First-principles data

| compound | space group | case | functional | remark | result | expt. |
|---|---|---|---|---|---|---|
| Sc4CGa2 | I4/mmm | on the lattice of Y4CGa2 | hybrid DFT (HSE06) | - | elastic constant C44 9.08 GPa; Voigt-Reuss-Hill Poisson ratio ν_VRH 0.043; isotropic aggregate VP 3.272 km s⁻¹; isotropic aggregate VS 2.261 km s⁻¹; Debye characteristic temperature from elastic data 253.6 K | - |
| GaAlAs2 | C2/m | - | DFT (r2SCAN) | - | isotropic aggregate VS 3.143 km s⁻¹; Debye characteristic temperature from elastic data 362.8 K | - |
| Ag3NbSeTe3 | Ima2 | Cm order with 42% unlike pairs | MACE-MPA-0 (machine-learned potential) | - | bulk modulus B 20 GPa | - |
| niobium metal | Fd-3m | - | DFT-LDA | - | calculated band-gap energy 0.00 eV | Nb (phase not stated): band gap 0 eV (a metal, no gap) |
| MgCrF5 | C2/c | - | AK13 | - | largest local spin magnetic moment μ_spin 2.910 Bohr magnetons | - |
| ScMn2B6 | Immm | spins ferromagnetic | LAK | - | electronic density of states near the Fermi level (within about 0.4 eV) 0.300 states/eV per atom; electron spin polarization in an energy window around EF -11.60 %; largest local spin magnetic moment μ_spin 2.089 Bohr magnetons | - |
| In8Al2P8BiSb | Pm | +1% biaxial strain in the (010) plane | DFT (r2SCAN) | doubtful: the gap is so narrow that the bands may be crossed or inverted | calculated lowest direct band-gap energy E_dir 0.062 eV | - |
| ordered H3In0.5Ga0.5NF3 | Cm | - | DFT (PBEsol) | - | volume 9.9 Å^3/atom | - |
| Co4Pd5Ni | P2/m | - | DFT (PBEsol) | - | density ρ 10.84 g/cm3; mean NN distance 2.552 Å; a-axis lattice constant 4.497 Å; cell length b 2.631 Å; c-axis length 10.77 Å; β angle of the conventional unit cell 96.55 ° | - |
| Cu6PbO8 | Fm-3m | at 6 GPa | DFT (PBEsol) | - | electronic density of states near the Fermi level (within about 0.4 eV) 0.418 states/eV per atom | - |
| Fe5CoNi | R3m | +3% biaxial strain in the (10-10) plane | DFT (r2SCAN) | - | electronic density of states near the Fermi level (within about 0.2 eV) 0.728 states/eV per atom; electron spin polarization in an energy window around EF -64.84 %; largest local spin magnetic moment μ_spin 2.800 Bohr magnetons | - |
| LaCaPS | R-3m | - | DFT (PBEsol) | without LO-TO splitting | highest phonon wavenumber at q = 0 (without LO–TO splitting) 274 1/cm | - |
| K4Cu2AsSb | Amm2 | - | DFT (PBEsol) | without LO-TO splitting | highest phonon wavenumber at q = 0 (without LO–TO splitting) 278 1/cm | - |
| Nb2Au3 | I4/mmm | - | DFT (r2SCAN) | - | electronic density of states near the Fermi level (within about 0.2 eV) 0.648 states/eV per atom | - |
| Cs4RbAuO2Te | P4/mmm | - | DFT (r2SCAN) | doubtful | directional harmonic mean hole mass ⟨1/mh*⟩⁻¹ 1.868 m₀ | - |
| Mg3HfTi2Pd6 | Cmmm | - | DFT (r2SCAN) | - | volume 16.5 Å^3/atom | - |
| ordered Hf0.5Zr0.5CoPtZn | P-4m2 | - | TM | - | electronic density of states near the Fermi level (within about 0.2 eV) 0.301 states/eV per atom; electron spin polarization in an energy window around EF 83.95 %; largest local spin magnetic moment μ_spin 1.163 Bohr magnetons | - |
| Y2MnNi4As3 | P-4m2 | - | DFT (r2SCAN) | - | total magnetic moment per atom 0.39 μB per atom | - |
| 1T-tin(IV) selenide | P-3m1 | -0.75% biaxial strain in the (10-10) plane | r2SCAN+rVV10 | - | directional harmonic mean hole mass ⟨1/mh*⟩⁻¹ 0.830 m₀; elastic strain energy 0.752 meV per atom; half-trace of the in-plane stress tensor (compression negative) -0.581 GPa | - |
| BaVO3 | Pm-3m | - | DFT (PBEsol) | doubtful | reflectance at 589 nm 11.31 %; refractive index at 589 nm 1.990; imaginary part of the refractive index at 589 nm 0.188; refractive index at 193 nm 1.982; imaginary part of the refractive index at 193 nm 0.978 | - |
| Ba4Hf3SnO12 | P4/mmm | - | SevenNet-l3i5 (machine-learned potential) | - | arithmetic mean of the Voigt and Reuss shear moduli 96.56 GPa; Young's modulus (Voigt–Reuss–Hill average) 239.3 GPa; Voigt-Reuss-Hill Poisson ratio ν_VRH 0.239; isotropic aggregate VP 6.002 km s⁻¹; isotropic aggregate VS 3.513 km s⁻¹; Debye characteristic temperature from elastic data 472.3 K | - |
| Sr2Zn3Ga4Si | P-4m2 | +1.6% biaxial strain in the (001) plane | DFT (PBEsol) | - | half-trace of the in-plane stress tensor (compression negative) 1.352 GPa | - |
| MgCu2SiS4 | Pmn21 | +0.75% biaxial strain in the (100) plane | DFT-LDA | - | electron effective mass 0.23 m₀ | - |
| TiRh | P4/mmm | - | rSCAN | - | average Fermi velocity 3.542 10⁵ m/s | - |
| TaNiGa | P-62m | -1% biaxial strain in the (0001) plane | TM | - | calculated band-gap energy 0.00 eV | - |
| Cu2InGa4 | C2/m | -1.5% biaxial strain in the (100) plane | vdW-DF-cx | - | electronic density of states near the Fermi level (within about 0.2 eV) 0.325 states/eV per atom | - |
| ordered Hf0.75Zr0.25O2 | Amm2 | +1% biaxial strain in the (001) plane | evGW0@r2SCAN | - | calculated lowest direct band-gap energy E_dir 6.287 eV | - |
| Ru4Zn3Sn | I4/mmm | - | SCAN+rVV10 | - | E_form 0.10 eV atom⁻¹ | - |
| Ta3Pb | I-42m | -3% biaxial strain in the (110) plane | r2SCAN+rVV10 | - | electronic density of states near the Fermi level (within about 0.4 eV) 0.654 states/eV per atom | - |
| AuIn2 | Pnma | +2% biaxial strain in the (010) plane | PET-MAD-S 1.6 (machine-learned potential) | - | volume 22.9 Å^3/atom | unstrained AuIn2 (Fm-3m): volume 22.91 Å³/atom (diffraction) |
| ordered Hg0.5Mg0.5S | R3m | - | GW (G0W0@PBEsol) | - | calculated band-gap energy 1.46 eV | - |
| Sc2O | P-3m1 | - | DFT (PBEsol) | - | volume 15.2 Å^3/atom | - |